Calculated properties

crystal & space group & system & experiment & functional & remark & result \\
\hline
Tl$_2$SiF$_6$ & P-3m1 & - & - & DFT (r2SCAN) & - & bulk modulus 31 GPa \\
Zn22Be3S24 & P1 & - & - & DFT (r2SCAN) & - & atomic volume 19 A^3/atom \\
AgInSi$_2$O$_6$ & C2/c & cadmium incorporated on the indium sublattice (Cd$_{\mathrm{In}}$) & - & r2SCAN, against HSE06's band edges & - & E$_A$ − E$_V$ of the dopant 1.67 eV; depth of the defect's deepest level from the nearer band edge 1.67 eV \\
RuIrGa$_2$ & P4/mmm & - & - & DFT (r2SCAN) & - & E$_{form}$ -0.4 eV/atom \\
RhBO$_3$ & R-3c & - & - & DFT (r2SCAN) & - & bulk modulus 231 GPa \\
Fe3Pt & Pm-3n & - & Fe0.75Pt0.25 (Pm-3m): saturation moment per atom 2.15 μB; Fe3Pt (Pm-3m): ordered moment 2.7 μB (for Fe) & DFT (r2SCAN) & - & largest atom-resolved magnetic moment 3.05 μ_B; J$_s$ 2.06 T; absolute DOS spin polarization at E$_F$ 50 %; energetic preference for ferromagnetism over the lowest-lying alternative ordering 243 meV per magnetic atom \\
Hf$_5$Sn$_7$O$_{24}$ & P2 & - & - & r2SCAN+rVV10 & - & E$_{form}$ -2.7 eV/atom \\
TaBr$_3$ & Pm-3m & - & - & r2SCAN+rVV10 & - & density 5.42 g/cm3; E$_{hull}$ (compound itself excluded from the hull) 43 meV/atom; cohesive energy E$_c$ 4.19 eV/atom \\
Mg$_8$TiHg$_5$Zn$_2$ (114) & Pmm2 & - & - & DFT (r2SCAN) & on the second side of (114), with the saddle 0.05 eV below the gas & E$_a$(H$_2$(g) dissociative adsorption, r2SCAN) 0 eV \\
Pd$_2$Ti$_4$N$_3$ & P-3m1 & - & - & DFT (r2SCAN) & - & shear modulus G 103 GPa; elastic modulus (E) 267 GPa \\
Pt$_9$Te$_7$ & R3m & - & - & r2SCAN+rVV10 & - & atomic volume 21 A^3/atom \\
Ba$_2$CaSnTe$_4$ & P2/m & hydrogen at an interstitial site (H$_{\mathrm{i}}$) & - & r2SCAN, against HSE06's band edges & - & donor ionization energy 1.27 eV; acceptor CTL w.r.t. VBM 0.85 eV; depth of the defect's deepest level from the nearer band edge 0.85 eV; formation energy of H_i⁺ at the VBM relative to H$_2$ gas 0.85 eV \\